DFT results

Q: What does DFT (r2SCAN) give for Mn2TiO7 (space group C2221)?
A: The mass density is 4.00 g/cm^3, the signed distance to the hull of all other phases (positive above) is 319 meV per atom and the atomisation energy per atom is 4.99 eV/atom.

When ZnTe (F-43m) is measured, the volume is 28.22 Å³/atom (diffraction).
Task: estimate the r2SCAN+rVV10 result for ZnTe (zinc telluride) (space group P4/nmm).
Answer: mean atomic volume 28 Å^3/atom

Measurements on GeO2 (phase not stated) find a formation enthalpy of -128.6 kcal/mol (298 K).
Q: What does hybrid DFT (HSE06) give for GeO2 (space group P21/c)?
A: The heat of formation is -1.7 eV/atom.

Q: What does DFT (r2SCAN) give for Cs2NiO3 (space group Cmcm)?
A: The maximum local magnetic moment is 1.79 μ_B, the net magnetization is 0.00 T and the lowest energy among non-FM spin configurations, referenced to FM is -416 meV per magnetic atom.

Q: What does PET-OMat, harmonic, on a structure that the potential relaxed and DFT didn't give for YTiN (space group Cmm2)?
A: The lowest Γ-point optical phonon frequency from a machine-learned potential (negative if imaginary) is -172 1/cm, the MLIP highest zone-center phonon frequency without the non-analytical correction is 617 1/cm, the lowest phonon frequency at cell-doubling wavevectors from a machine-learning potential (negative if imaginary) is -172 1/cm, the most negative phonon frequency (MLIP, 0 if no imaginary modes) is -172 1/cm and the maximum phonon frequency (machine-learning potential) is 620 1/cm.

Q: What does AFQMC on cohesion (against r2SCAN) give for CuAl2PN4 (space group I-42m)?
A: The change in cohesive energy on going from DFT to auxiliary-field QMC is 0.01 eV/atom.

Q: What does r2SCAN+rVV10 give for CBi2 (space group P2/m)?
A: The heat of formation is 0.0 eV/atom.

Task: estimate the r2SCAN+U+rVV10 result for GeW2O7 (space group C2/c).
Answer: magnetic moment 0.0 μB/atom

Q: What does DFT (r2SCAN) give for SrZr(BO3)2 (space group R-3)?
A: The magnetic moment is 0.0 μB/atom.

Q: What does r2SCAN+U+rVV10 give for Ge3MoO6 (space group P-1)?
A: The heat of formation is -1.7 eV/atom.

Task: estimate the r2SCAN+U result for TlCu3O4 (space group Fm-3m).
Answer: shear modulus μ 34 GPa and Young's modulus (Y) 94 GPa

Q: What does r2SCAN+rVV10 give for the (21-31) In7P5S3 surface (space group R3m)?
A: The specific surface energy is 0.8 J/m^2.